Task: estimate the DFT (PBEsol) result for KLaTiNbO6 in F-43m (at 2.5 GPa).
Answer: a-axis lattice constant 7.857 angstrom, D_calc 5.679 g/cm3, mean nearest-neighbor separation 2.120 angstrom and mean distance between the titanium site and the 6 closest atoms 1.953 angstrom

Task: estimate the DFT (PBE) result for TiV2NbO8 in Cmm2.
Answer: electronic DOS in a window of about ±0.4 eV centered on the Fermi energy 0.360 states/eV per atom, near-EF spin polarization 90.94 % and largest local magnetic moment (spin contribution) 1.391 μB

Q: What does DFT (PBE) give for AuCu3Sn4 in P2/m ((001)-plane biaxial strain: +1.6%, cell clamped out of plane)?
A: The calculated band-gap energy is 0.00 eV.

Task: estimate the DFT (PBEsol) result for AgAu2Pt in F-43m (using the AgAu2In cell parameters).
Answer: mean nearest-neighbor separation 2.853 angstrom and mean distance between the platinum site and the 8 closest atoms 2.853 angstrom

Task: estimate the revPBE result for tin(IV) oxide (SnO2) in P3221.
Answer: calculated direct band gap 2.059 eV
When SnO2 (P42/mnm) is measured, the band gap is 3.5 eV (n-type electrode).

Task: estimate the DFT (PBE) result for Pb4HgSnTe6 in P-3m1.
Answer: calculated band-gap energy 0.16 eV

Q: What does Vashishta (force field) give for alpha-cristobalite SiO2 in P41212 (-0.5% uniaxial strain along [001])?
A: The atomic volume is 13.5 Å³ per atom.
As measured, unstrained SiO2 (P41212) has a volume of 14.36 Å³/atom (301 K, diffraction).

Q: What does DFT (PBE) give for InGa4N5 in R3m?
A: The lowest zone-center optical phonon frequency (negative if imaginary) is 66.15 cm-1.

Q: What does DFT (PBE) give for HfMgZn4 in Pmma (+1.5% biaxial strain in the (001) plane, other dimensions held)?
A: The mean nearest-neighbor separation is 2.729 angstrom, the shortest Hf nearest-neighbour distance is 2.953 angstrom and the longest Hf–X distance (X = first-shell neighbor) is 3.227 angstrom.

Task: estimate the revPBE result for LiCaSnNbO6 in F-43m.
Answer: calculated direct band gap 3.557 eV

Q: What does DFT (PBE) give for fluorite-type platinum dialuminide?
A: The electronic DOS in a window of about ±0.2 eV centered on the Fermi energy is 0.392 states/eV per atom and the average band velocity magnitude at EF is 9.928 10⁵ m/s.

Q: What does DFT (PBEsol) give for CaIn2Si2 in P4mm ((001)-plane biaxial strain: +3%, cell clamped out of plane)?
A: The energy difference ΔE with respect to the unstrained lattice is 14.94 meV per atom and the average in-plane stress (tensile positive) is 2.959 GPa.

Q: What does DFT (PBEsol) give for Sr2SnTiO6 in I4/m?
A: The atomic volume is 12.5 Å³ per atom.

Task: estimate the HSEsol result for WPtS2Se2 in C2/m.
Answer: calculated band-gap energy 0.00 eV

Task: estimate the DFT (PBE) result for LiSbS2 in P-3m1 (remark: doubtful).
Answer: me* 0.26 mₑ

Task: estimate the DFT (PBEsol) result for Li6CuAl in P-6m2.
Answer: atomic volume 16.0 Å³ per atom

Task: estimate the PBE+D3(BJ) result for TlGaSeTe in R3m.
Answer: D_calc 6.661 g/cm3, mean nearest-neighbor separation 2.682 angstrom, a-axis lattice constant 4.118 angstrom, lattice constant c 24.48 angstrom and mean distance between the thallium site and the 4 closest atoms 2.723 angstrom

Task: estimate the DFT (PBE) result for CaMgSn2 in P4/mmm.
Answer: atomic volume 25.9 Å³ per atom

Q: What does PBE+D3(BJ) give for TaMoS4 in P-6m2 (-1% (0001) biaxial strain)?
A: The a-axis lattice constant is 3.194 angstrom, the lattice constant c is 12.03 angstrom, the D_calc is 6.329 g/cm3, the mean nearest-neighbor separation is 2.426 angstrom, the shortest Ta nearest-neighbour distance is 2.444 angstrom and the longest Ta–X distance (X = first-shell neighbor) is 2.444 angstrom.

Task: estimate the DFT (PBEsol) result for ordered Cd0.5Zn0.5S0.5Se0.5 in P3m1 (using the HgZnSSe cell parameters).
Answer: lowest zone-center optical phonon frequency (negative if imaginary) 28.21 cm-1

Q: What does DFT (PBEsol) give for ordered Sn0.5Si0.5C in P63mc ([1-100], [0001] shear strain component = +3%)?
A: The reciprocal of the direction-averaged inverse hole effective mass is 0.481 mₑ, the energy difference ΔE with respect to the unstrained lattice is 3.334 meV per atom and the stress in shear is 2.707 GPa.

Q: What does DFT (PBEsol) give for cubic nickel diarsenide?
A: The electronic DOS in a window of about ±0.4 eV centered on the Fermi energy is 0.297 states/eV per atom.

Q: What does GFN1-xTB (tight binding) give for SnGeSi4 in Imm2 (-2.25% biaxial strain in the (001) plane, other dimensions held) (remark: without LO-TO splitting)?
A: The maximum zone-center phonon frequency (no LO-TO splitting) is 502 cm-1.

Q: What does revPBE give for Ti2VMn2Zn3 in Amm2 (+1% biaxial strain in the (001) plane) (remark: doubtful)?
A: The magnetic moment is 0.47 μ_B/atom.